| Crystal | Space group | System | Theory | Remark | Result | lab value |
|---|---|---|---|---|---|---|
| AuSb2 (gold diantimonide) | Pnnm | - | DFT-PBEsol | - | min. optical phonon freq. at Γ (imag. as negative) 41.75 cm⁻¹ | - |
| PtS2 (platinum disulfide) | R-3m | -2.4% biaxial strain in the (0001) plane | MACE-MPA-0+D3(BJ) (machine-learned potential) | - | volume 18.7 Å³/atom | unstrained PtS2 (P-3m1): volume 18.26 Å³/atom (diffraction) |
| strontium tin fluoride SrSnF6 | Fm-3m | - | DFT-PBEsol | - | Poisson's ratio from the Hill-averaged bulk and shear moduli 0.333 | - |
| Fe2P (diiron phosphide) | I4/mcm | - | DFT-PBEsol | - | electronic DOS in a window of about ±0.2 eV centered on the Fermi energy 0.477 states/eV per atom; spin polarisation of the electronic states near the Fermi level -7.98 %; maximum spin magnetic moment on a single atom 1.450 μ_B | Fe2P (P-62m): ordered moment 1.7 μB (single crystal, for Fe, 77 K, polarized neutron diffraction at liquid-nitrogen temperature) |
| CaRu2GeAs | I4mm | -0.5% biaxial strain in the (100) plane | DFT-PBEsol | - | min. optical phonon freq. at Γ (imag. as negative) 140.9 cm⁻¹ | - |
| zinc cadmium aluminum telluride ZnCd2Al2Te6 | P1 | - | PET-MAD-S 1.6 (machine-learned potential) | - | ΔE_f -0.57 eV per atom | - |
| intermetallic VCrIr3Mn3 | P-6m2 | +1% uniaxial strain along [11-20] | SevenNet-l3i5 (machine-learned potential) | without LO-TO splitting | highest optical phonon frequency at Γ 321 cm⁻¹ | - |
| sodium strontium actinium telluride NaSr2AcTe4 | P2/m | - | DFT-r2SCAN | - | calculated band gap 1.57 eV | - |
| ZrPdAl | Imma | - | SevenNet-l3i5 (machine-learned potential) | - | maximum zone-centre vibrational frequency of the computational cell 441.7 cm⁻¹ | - |
| WMoS3Te | P3m1 | - | r2SCAN+D3(BJ) | - | ΔE_f -0.75 eV per atom | - |
| intermetallic Sc2CuAg | P4/mmm | - | DFT-HSE06 | doubtful: it includes the strain energy of another functional's geometry | ΔE_f -0.29 eV per atom | - |
| GeSi9 | R3m | - | DFT-PBEsol | - | bulk modulus B 91 GPa | - |
| BiTeF | P63mc | -1% biaxial strain in the (0001) plane | DFT-r2SCAN | - | lattice constant a 4.132 angstrom; c lattice constant 11.24 angstrom; ρ_calc 7.105 g cm⁻³; average nearest-neighbor distance ⟨d_NN⟩ 2.689 angstrom; distance from bismuth to the closest atom in its first coordination shell 2.536 angstrom; longest center-to-vertex distance in the Bi coordination polyhedron 2.536 angstrom | - |
| strontium zinc silicide Sr2ZnSi | Amm2 | - | DFT (LDA) | - | calculated band gap 0.00 eV | - |
| TaIr | I41/amd | - | DFT-PBEsol | without LO-TO splitting | highest optical phonon frequency at Γ 213 cm⁻¹ | - |
| Hg3ZnSTe3 | R3m | +2.4% biaxial strain in the (11-20) plane | DFT-r2SCAN | - | strain energy 7.498 meV atom⁻¹; ⟨σ_∥⟩ (tension positive) 1.612 GPa | - |